Computed values

Compound, Space group, System, Theory, Calculated smallest valence-to-conduction band gap at the same k-point [eV], measured
Sc2SiGeSe6, "R3, rhombohedral", -, HSE06+D3(BJ), 2.006, -
NaSnGaF6, "P312, trigonal", -, optB88-vdW, 4.064, -
ordered In0.25Al0.75N, "Amm2, orthorhombic", -, HSE06, 3.176, -
bromine, "I4/m, tetragonal", -, r2SCAN+rVV10, 1.462, -
Ba2CN2Cl2, "C2/m, monoclinic", at the lattice parameters of Sr2CN2Cl2, PBEsol, 4.177, -
ordered SnSe0.5Te0.5, "P4/nmm, tetragonal", at the lattice parameters of Pb2SeTe, r2SCAN, 0.418, -
potassium hexafluorotantalate, "R-3, rhombohedral", at the lattice parameters of TlTaF6, rev-vdW-DF2, 6.568, -
Pb2SnSTe2, P3m1, at 6 GPa, HSE06, 0.438, -
BaYTe2F, "P4/mmm, tetragonal", at the lattice parameters of BaYSe2F, LDA, 0.499, -
1T-hafnium disulfide, "P-3m1, trigonal", (0001) in-plane biaxial strain of +1%, B3PW91, 3.159, -
Hf2TiS3Se3, P3m1, -, HLE16, 0.371, -
lanthanum sulfide, "R-3c, rhombohedral", -, r2SCAN, 3.117, "La2S3 (γ, Th3P4-defect structure, I-43d): optical gap = 2.9 eV"
2H-tungsten ditelluride, -, uniaxial strain ∥ [0001]: +2%, LDA, 0.986, -
Ba2WO5, "Pnma, orthorhombic", "under uniaxial strain of +3% in the [001] direction, other dimensions fixed", LDA, 2.788, "unstrained Ba2WO5 (Pnma): band gap = 3.9 eV (powder, UV-vis diffuse reflectance)"
AuCoS2, "R-3m, rhombohedral", -, PBEsol, 0.834, -
AgAuI2, "P6_3/mmc, hexagonal", -, optB86b-vdW, 0.826, -